DFT results

Task: estimate the SCAN result for cubic lead hafnate (remark: doubtful).
Answer: reciprocal of the direction-averaged inverse hole effective mass 0.483 m_e

Task: estimate the MACE-MPA-0 (machine-learned potential) result for rhombohedral Li2TaNbO6 (R-3) ([11-20], [1-100] shear strain component = +1.12%).
Answer: E_strained − E_unstrained 0.452 meV per atom and τ 1.177 GPa

Q: What does MACE-MPA-0+D3(BJ) (machine-learned potential) give for trigonal Ga2TeSe (P-3m1) (ε_[0001] = -3.6%, uniaxial) (remark: without LO-TO splitting)?
A: The highest phonon wavenumber at q = 0 (without LO–TO splitting) is 274 cm⁻¹.

Task: estimate the GGA-PBEsol result for monoclinic GeSn2N4 (Pm) (under 6 GPa).
Answer: volume 14 A^3/atom

Task: estimate the LAK result for orthorhombic Mg2Hg3Se5 (Imm2) (remark: doubtful: it includes the strain energy of another functional's geometry).
Answer: enthalpy of formation -0.6 eV atom⁻¹

In the lab, Sr2VO4 (I4/mmm) shows a volume of 13.22 Å³/atom (diffraction).
Task: estimate the GGA-PBEsol result for α-Sr2VO4 (I4/mmm) (remark: doubtful).
Answer: volume 13 A^3/atom

Task: estimate the PET-OMat-S (machine-learned potential) result for cubic perovskite BaCrO3 (remark: not the ground state).
Answer: volume 13 A^3/atom

When TiO2 (P42/mnm) is measured, a = 4.594, c = 2.959 Å (rutile) and the density is 4.26 g/cm³ (rutile, specific gravity).
Task: estimate the DFT-LDA result for rutile (titania).
Answer: lattice parameter a 4.555 Å, lattice constant c 2.923 Å, density ρ 4.374 g/cm3 and mean nearest-neighbor separation 1.932 Å

Task: estimate the r²SCAN result for tetragonal AuZnH2 (P4/mmm).
Answer: enthalpy of formation 0.5 eV atom⁻¹

Q: What does GGA-PBE give for hexagonal TaAs (tantalum arsenide) (P6_3mc)?
A: The enthalpy of formation is 0.2 eV atom⁻¹.

Task: estimate the GFN1-xTB (tight binding) result for Al4NPAs2 (I-4).
Answer: elastic stiffness c44 47.97 GPa, Hill-averaged Poisson ratio 0.296, Vickers hardness HV from an empirical formula 5.303 GPa, vL (polycrystal) 5.990 km s⁻¹, isotropic aggregate VS 3.226 km s⁻¹ and Debye temperature ΘD from the average sound velocity 404.5 K

Task: estimate the GGA-PBE result for TaSiGe2 (R3m).
Answer: enthalpy of formation 0.6 eV atom⁻¹